Within HISS, Zr₅MoSi₄ [P4/m] is found to have a D(E) averaged from about 0.2 eV below to about 0.2 eV above E_F of 0.344 states/eV per atom.

LiCd2AlO4 [I-42m] (on the lattice of LiZn2AlO4) was studied in r2SCAN+D3(BJ)-ATM, where its average ε_∞ equals 3.755, its directionally averaged long-wavelength refractive index equals 1.938 and its birefringence (n_e − n_o) equals 0.032.

YRu₂AlSi [I4mm] was studied in MN15-L, where its D(E) averaged from about 0.2 eV below to about 0.2 eV above E_F equals 0.285 states/eV per atom.

BeZnS₂ [P4̄m2] (-1.5% (001) biaxial strain) was studied in PBEsol on HSE06 bands with spin–orbit coupling, where its direction-averaged μ_e at 300 K equals 154.3 cm2/V·s, its electron mobility μ_n (avg. in strained plane, T = 300 K) equals 123.9 cm2/V·s, its cross-plane electron mobility (normal to the strained plane, 300 K) equals 215.3 cm2/V·s, its direction-averaged hole drift mobility at 300 K equals 83.47 cm2/V·s, its mean μ_p within the strained plane at T = 300 K equals 82.49 cm2/V·s and its hole mobility perpendicular to the strained plane at 300 K equals 85.41 cm2/V·s.

BaTiP₂ [R3̄m] was studied in OFR2, where its formation enthalpy equals -1.05 eV atom⁻¹.

Within PET-OMAD-S (machine-learned potential), ZnTlAlSeTe₃ [P1] is found to have a lowest zone-center optical phonon frequency (negative if imaginary) of 49.67 cm⁻¹.

MgAu₂F₈ [C2/m] (-1.5% (001) biaxial strain) was studied in r2SCAN+D3(BJ), where its unit cell dimension a equals 8.729 Å, its lattice constant b equals 6.351 Å, its lattice parameter c equals 5.423 Å, its density equals 6.459 g/cm3, its average distance from each atom to its closest neighbor equals 1.929 Å and its distance from gold to the closest atom in its first coordination shell equals 1.909 Å.

InPt₂Si₂ [C2/m] was studied in rev-vdW-DF2, where its formation enthalpy equals -0.43 eV atom⁻¹.

AlB2-type TiB₂ [P6/mmm] was studied in PET-OMAD-S (machine-learned potential), where its compression modulus equals 242 GPa. Experimentally, it has a bulk modulus of 247.5 GPa.

CuPS₄ [P1̄] was studied in GW (G0W0 from r2SCAN), where its computed band-gap energy equals 2.10 eV.

Within PET-MAD-S 1.6 (machine-learned potential), Cd₆MgS₇ [R3m] is found to have a lowest zone-center optical phonon frequency (negative if imaginary) of 21.76 cm⁻¹.

Within DFT-r2SCAN, Mg₃ZnSe₄ [Cm] is found to have a CBM effective mass of 0.20 m_e.

CuGe2As3 [Cc] was studied in optB86b-vdW (remark: doubtful: it includes the strain energy of another functional's geometry), where its formation enthalpy equals 0.00 eV atom⁻¹.

Within DFT (LDA), RbLiCdTe2 [I-4m2] is found to have a directionally averaged hole effective mass (harmonic mean) of 0.325 m_e.

Within DFT-PBEsol, Zr2W2C3 [R-3m] is found to have a formation enthalpy of -0.56 eV atom⁻¹.

WMoAl₂ [Pmmm] was studied in DFT (LDA) (remark: without LO-TO splitting), where its highest Γ-point phonon frequency equals 388 cm⁻¹.

Within DFT-PBEsol, Pb₃MgGeTe₅ [R3m] is found to have a lowest zone-center optical phonon frequency (negative if imaginary) of 34.25 cm⁻¹.

Ti₂SnO₆ [Ima2] was studied in DFT-PBEsol, where its computed band-gap energy equals 3.49 eV.

Within DFT-r2SCAN, SnHf₂SiO₈ [Cmmm] (remark: without LO-TO splitting) is found to have a highest Γ-point phonon frequency of 825 cm⁻¹.

Ta₃MoGe₂C₂ [P3m1] was studied in DFT-r2SCAN, where its volume per atom equals 13.9 Å3/atom.

Within DFT-HSE06, ScSbSe [I4/mmm] is found to have a lowest zone-center optical phonon frequency (negative if imaginary) of -122.0 cm⁻¹.

FrKBrCl [P2/m] was studied in DFT-PBEsol, where its S-wave velocity of the polycrystalline material equals 1.311 km s⁻¹ and its θ_D from the mean sound velocity equals 128.1 K.

Within DFT-PBEsol, Sn2HfO4 [P42/mbc] is found to have a lowest zone-center optical phonon frequency (negative if imaginary) of 42.02 cm⁻¹, an average ε_∞ of 5.503, a directionally averaged long-wavelength refractive index of 2.346 and a birefringence (n_e − n_o) of 0.068.

Within MACE-MPA-0 (machine-learned potential), Hf3NbC2N2 [P4mm] is found to have a formation enthalpy of -1.26 eV atom⁻¹.

Within DFT-PBEsol, Nb₄WMo₃ [P4/mmm] is found to have a stiffness matrix element C33 of 404.4 GPa, a stiffness matrix element C44 of 64.89 GPa, a ν_VRH of 0.338, an isotropic aggregate V_P of 5.732 km s⁻¹, a S-wave velocity of the polycrystalline material of 2.838 km s⁻¹ and a θ_D from the mean sound velocity of 373.7 K.

Within DFT-HSE06, Sn₂CN₄ [Aea2] (+2.4% [001] uniaxial strain) is found to have a computed minimum direct band gap of 2.857 eV.

Within evGW0@PBEsol, TlInSeI6 [I-4] is found to have a computed band-gap energy of 2.03 eV.

LaLu₃O₆ [Pmn2₁] (+2% biaxial strain in (100), no Poisson relaxation) was studied in DFT-r2SCAN, where its half-trace of the in-plane stress tensor (compression negative) equals 6.366 GPa.

Within DFT-HSE06, IrSbTe [Pca2₁] is found to have a computed band-gap energy of 1.07 eV.

Within rVV10, HfSSe [P3m1] (at 1 GPa) is found to have a volume per atom of 23.6 Å3/atom.

Within M06-2X, LiIO₃ [P6₃] is found to have a computed minimum direct band gap of 8.465 eV.

Within DFT-PBEsol, Ag₂TlGaSSe₃ [P1] is found to have a lowest zone-center optical phonon frequency (negative if imaginary) of 24.20 cm⁻¹.